Computed values

Compound; Symmetry; System; experimental value; Theory; Remark; Incompressibility [GPa]
CdTe2; Pa-3; -; -; PBEsol; -; 46
monoclinic Mo3W2Ta2; C2/m; -; -; PET-OMat-S (machine-learned potential); -; 247
Ga3Al2P2Sb3; Imm2; -; -; PBE+D3; -; 59
rhombohedral arsenic; -; -; bulk modulus 41.2 GPa (single crystal, single-crystal X-ray diffraction in helium at room temperature); LDA; -; 64
tetragonal AlIn2As3; I-4m2; -; -; PBEsol; -; 61
tetragonal TiHfC2; P4/mmm; -; -; PBEsol; -; 255
O3-lithium titanium disulfide; -; -; -; PBEsol; -; 72
orthorhombic Mo2La3N3O4; Immm; -; -; PET-OMAD-S (machine-learned potential); -; 174
Fe; Fm-3m; -; Fe (phase not stated): bulk modulus 173.1 GPa (293 K, cubic, from single-crystal elastic constants); optB86b-vdW; doubtful; 303
rhombohedral InBSb2; R3m; -; -; PET-MAD-S 1.6 (machine-learned potential); -; 53
rhombohedral InBP2; R3m; -; -; LDA; -; 91
Na6Se2O8FCl; Fm-3m; -; -; PBEsol; -; 40
tetragonal Ge2SSe; P4/mmm; -; -; PET-OMAD-S (machine-learned potential); -; 65
AlB5P6; P-6m2; -; -; PET-OMAD-S+D3(BJ) (machine-learned potential); -; 70
Na4ZnTe2Cl2; I4/mmm; -; -; SevenNet-l3i5 (machine-learned potential); -; 19
triclinic In4NPAs2; P1; -; -; PET-OMat-S (machine-learned potential); -; 59
hexagonal InBNP; P-6m2; -; -; PBE+D3(BJ); -; 68
L12 Ru3Nb; Pm-3m; -; -; BLYP; -; 236
orthorhombic CoIrRuNb; Pmmm; -; -; MACE-MPA-0 (machine-learned potential); -; 280
monoclinic NiMnFe2; P2/m; -; -; MACE-MPA-0 (machine-learned potential); not the ground state; 129
trigonal Al3In3N4As2; P3m1; -; -; MACE-MPA-0 (machine-learned potential); -; 100
Fe2CoPd; P4/mmm; -; -; EAM (force field); -; 156
tetragonal NiFeReTi; P4mm; -; -; MACE-MPA-0 (machine-learned potential); -; 182
WNb; Pm-3m; at 4 GPa; -; PBE; -; 252